First-principles data

DFT-r2SCAN run on Al2WN4 (aluminum tungsten nitride) (space group Cc, monoclinic) finished: formation energy = -1.0 eV/atom
DFT-r2SCAN run on Zn4O2NF (space group P21/m, monoclinic) finished: calculated band gap = 1.2 eV
DFT-r2SCAN run on CdMoS2 (space group P-6m2) finished: formation energy = -0.7 eV/atom
DFT-r2SCAN run on SrIn2WTe6 (strontium indium tungsten telluride) (space group P-1, triclinic) finished: formation energy = -0.6 eV/atom
r²SCAN+U run on Fe21Ga7O40 (iron gallium oxide) (space group C2, monoclinic) finished: shear modulus = 71 GPa, Young's modulus = 189 GPa
DFT-r2SCAN run on Sr2Al2O5 (strontium aluminum oxide) (space group P21/c, monoclinic) finished: magnetic moment = 0.0 μB/atom
DFT-r2SCAN run on Ca2Si (calcium silicide) (space group P-62m, hexagonal), (11-22) surface plane (remark: may be polar) finished: surface energy = 0.8 J/m2
DFT-r2SCAN run on SbAsTe2Se (space group C2/m, monoclinic) finished: electronic permittivity by r2SCAN = 22.87
DFT-r2SCAN run on Hf4PtSi5 (hafnium platinum silicide) (space group P-1, triclinic) finished: formation energy = -0.8 eV/atom
DFT-r2SCAN run on BaMn3S4 (barium manganese sulfide) (space group Pnma, orthorhombic) finished: volume = 24 Å³/atom
DFT-r2SCAN run on Ti-Cr-Ga compound Ti11CrGa6 (space group P-31m, trigonal) finished: density = 5.82 g/cm³, energy above competing phases = 39 meV/atom, cohesive energy = 4.42 eV/atom, states at Fermi level = 0.56 per eV per atom
DFT-r2SCAN run on LaAlO3 (lanthanum aluminum oxide) (space group P-1, triclinic) finished: volume = 15 Å³/atom [measured: LaAlO3 (Pm-3m): volume 11.08 Å³/atom (diffraction)]
DFT-r2SCAN run on CrTiO4 (chromium titanium oxide) (space group P21/c, monoclinic) finished: largest atomic moment = 1.77 μB, magnetisation = 0.39 T, size of the spin polarisation at Fermi level = 100 %, lead of parallel spins over the best other order = 10 meV per magnetic atom
DFT-r2SCAN run on Sc2MoN4 (scandium molybdenum nitride) (space group P2/c, monoclinic) finished: magnetic moment = 0.0 μB/atom
DFT-r2SCAN run on Sc2Br3 (scandium bromide) (space group C2/m, monoclinic) finished: formation energy = -1.6 eV/atom
DFT-r2SCAN run on SrCaS2 (space group Pmmn) finished: bulk modulus = 56 GPa
DFT-r2SCAN run on La4O5 (lanthanum oxide) (space group R-3m, rhombohedral) finished: formation energy = -3.4 eV/atom
r²SCAN+rVV10 run on Li2BeF4 (lithium beryllium fluoride) (space group Fd-3m, cubic) finished: calculated band gap = 10.1 eV
DFT-r2SCAN run on YThCrCoSi4 (space group Pmmn) finished: volume = 17 Å³/atom
r²SCAN+U run on Li3Cr4O8 (lithium chromium oxide) (space group P1, triclinic) finished: volume = 9 Å³/atom
DFT-r2SCAN run on V3Mn3Fe4Si2C2 (space group F-43m, cubic), (1 1 1) surface plane finished: surface energy = 2.2 J/m2
r²SCAN+rVV10 run on Sn3O5Te (space group P21, monoclinic) finished: formation energy = -1.6 eV/atom
DFT-r2SCAN run on La2Ge2VN5 (space group Amm2) finished: calculated band gap = 0.0 eV
DFT-r2SCAN run on ScAlTiO5 (scandium aluminum titanium oxide) (space group Cc, monoclinic) finished: volume = 10 Å³/atom
DFT-PBEsol run on MnFeN2 (space group P-4m2) finished: formation energy = -0.3 eV/atom
r²SCAN+rVV10 run on Hf-V-Fe compound HfVFe (space group Imma, orthorhombic) finished: density = 10.47 g/cm³, cohesive energy = 5.69 eV/atom, states at Fermi level = 0.591 per eV per atom
DFT-r2SCAN run on CoAs2 (space group Pnnm) finished: shear modulus = 101 GPa, Young's modulus = 244 GPa
DFT-r2SCAN run on Co-Ni compound Co4Ni (space group R-3m, rhombohedral) finished: volume = 11 Å³/atom
DFT-r2SCAN run on HfMn2C2 (hafnium manganese carbide) (space group P-421m, tetragonal) finished: density = 9.13 g/cm³, energy above competing phases = 36 meV/atom, cohesive energy = 6.05 eV/atom
DFT-HSE06 run on Zn3PoO6 (space group R3) finished: calculated band gap = 1.6 eV
DFT-r2SCAN run on Mo2O3 (molybdenum oxide) (space group P4/mbm, tetragonal), (1 1 0) surface plane finished: surface energy = 0.5 J/m2
DFT-r2SCAN run on Sr2Ag2O3 (strontium silver oxide) (space group Cc, monoclinic) finished: magnetic moment = 0.0 μB/atom